{"compound": "wurtzite AlSb", "system": "+3% shear strain between [11-20] and [0001]", "measured": "unstrained AlSb (phase not stated): band gap = 1.6 eV (indirect, conduction minimum at X)", "method": "GW (G0W0 from PBE)", "theoretical band gap [eV]": 1.40}
{"compound": "orthorhombic ordered PbS0.25Se0.75", "space_group": "#25", "method": "HSE06 hybrid DFT", "theoretical band gap [eV]": 0.64}
{"compound": "orthorhombic ordered Si0.5Ge0.5", "space_group": "#40", "system": "+1% uniaxial strain along [010]", "measured": "Si0.5Ge0.5 (alloy, amorphous): optical gap = 1.43 eV (film, hydrogenated a-Si,Ge:H, about 50 at.% Ge, magnetron sputtered, Tauc plot)", "method": "DFT (PBEsol)", "theoretical band gap [eV]": 0.30}
{"compound": "cubic TaB", "space_group": "#225", "measured": "TaB (Cmcm): band gap = 0 eV (a metal, no gap)", "method": "RPBE", "theoretical band gap [eV]": 0.00}
{"compound": "tetragonal MgLaLuO4", "space_group": "#107", "method": "mBJ", "theoretical band gap [eV]": 4.31}
{"compound": "tetragonal FePdCo2", "space_group": "#139", "system": "+2.4% biaxial strain in the (001) plane", "method": "r2SCAN meta-GGA", "theoretical band gap [eV]": 0.00}
{"compound": "trigonal AgCuPt", "space_group": "#156", "method": "optB88-vdW", "theoretical band gap [eV]": 0.00}
{"compound": "monoclinic ZrPtS4", "space_group": "#10", "method": "GW (G0W0 from PBE)", "theoretical band gap [eV]": 1.23}
{"compound": "trigonal MoSeTe", "space_group": "#164", "system": "+2.4% biaxial strain in the (0001) plane, other dimensions held", "method": "PBE0@PBE", "theoretical band gap [eV]": 1.53}
{"compound": "monoclinic ordered ScMg0.5Cd0.5GaO4", "space_group": "#6", "method": "DFT (PBEsol)", "theoretical band gap [eV]": 2.43}
{"compound": "monoclinic ordered LaGa0.5Al0.5O3", "space_group": "#12", "method": "DFT-LDA", "theoretical band gap [eV]": 3.87}
{"compound": "tetragonal Ga2AlSb3", "space_group": "#119", "system": "-2% biaxial strain in the (001) plane", "method": "HSE06@PBE", "theoretical band gap [eV]": 1.21}
{"compound": "orthorhombic Sc2InN3", "space_group": "#71", "system": "at 2 GPa", "method": "HSEsol", "theoretical band gap [eV]": 2.19}
{"compound": "TaTiN", "space_group": "P4/nmm", "system": "+1% biaxial strain in the (100) plane, other dimensions held", "method": "DFT (PBEsol)", "theoretical band gap [eV]": 0.00}
{"compound": "monoclinic LiNbO3", "space_group": "#14", "measured": "LiNbO3 (R3c): optical gap = 3.8 eV (single crystal, approximate, absorption edge at 330 nm)", "method": "r2SCAN meta-GGA", "theoretical band gap [eV]": 3.83}
{"compound": "monoclinic ordered Hf0.5Zr0.5SiO4", "space_group": "#6", "system": "on the lattice of HfZrTi2O8", "method": "DFT (PBE)", "theoretical band gap [eV]": 2.43}
{"compound": "PdLi3", "space_group": "Pm-3m", "method": "WC", "theoretical band gap [eV]": 0.00}
{"compound": "triclinic ordered In0.25Ga0.25Al0.5Sb", "space_group": "#1", "system": "P1 order with 50% unlike pairs", "method": "DFT (PBEsol)", "theoretical band gap [eV]": 0.35}
{"compound": "hexagonal ordered W0.5Mo0.5NCl", "space_group": "#187", "method": "DFT-LDA", "theoretical band gap [eV]": 0.00}
{"compound": "Sn2GeSiN4", "space_group": "P21", "system": "on the lattice of Zn2GeSiN4", "method": "HSE06@PBE", "theoretical band gap [eV]": 0.50}
{"compound": "orthorhombic NbWMoSi6", "space_group": "#44", "system": "at 8 GPa", "method": "r2SCAN meta-GGA", "theoretical band gap [eV]": 0.00}
{"compound": "tetragonal CrFeCo3Cu3", "space_group": "#115", "method": "DFT (PBEsol)", "theoretical band gap [eV]": 0.00}
{"compound": "monoclinic KLaSiS4", "space_group": "#11", "system": "+2.4% biaxial strain in the (001) plane, other dimensions held", "method": "DFT (PBEsol)", "theoretical band gap [eV]": 2.60}
{"compound": "tetragonal CdSnO2", "space_group": "#99", "system": "at 1 GPa", "method": "HSE06@PBE", "theoretical band gap [eV]": 0.92}
{"compound": "4H-SiC", "space_group": "P63mc", "system": "+4.5% biaxial strain in the (0001) plane", "measured": "unstrained SiC (4H polytype, P63mc): band gap = 3.26 eV", "method": "GFN1-xTB (tight binding)", "theoretical band gap [eV]": 2.35}
{"compound": "tetragonal HfCo2Si", "space_group": "#123", "system": "+1% uniaxial strain along [110]", "method": "DFT (PBEsol)", "theoretical band gap [eV]": 0.00}
{"compound": "hexagonal TiCoSi", "space_group": "#189", "system": "-1.5% biaxial strain in the (0001) plane", "method": "DFT (PBEsol)", "theoretical band gap [eV]": 0.00}
{"compound": "WSe3", "space_group": "P4/ncc", "system": "-1.5% biaxial strain in the (001) plane", "method": "HSE06@PBE", "theoretical band gap [eV]": 0.78}
{"compound": "orthorhombic ordered Ge0.75Si0.25O2", "space_group": "#71", "system": "-3.6% uniaxial strain along [100], other dimensions held", "method": "DFT (PBE)", "theoretical band gap [eV]": 2.61}
{"compound": "HfTi2W3N6", "space_group": "P3m1", "system": "+2% biaxial strain in the (0001) plane", "method": "DFT (PBE)", "theoretical band gap [eV]": 0.00}
{"compound": "hexagonal Zn2Sc2O5", "space_group": "#194", "system": "-2.25% biaxial strain in the (11-20) plane, other dimensions held", "method": "DFT (PBEsol)", "theoretical band gap [eV]": 2.57}
{"compound": "α-SnO", "space_group": "P4/nmm", "system": "started as Cmce", "measured": "band gap = 0.7 eV (indirect, optical absorption)", "method": "r²SCAN+D3(BJ)-ATM", "remark": "doubtful: the gap is so narrow that the bands may be crossed or inverted", "theoretical band gap [eV]": 0.14}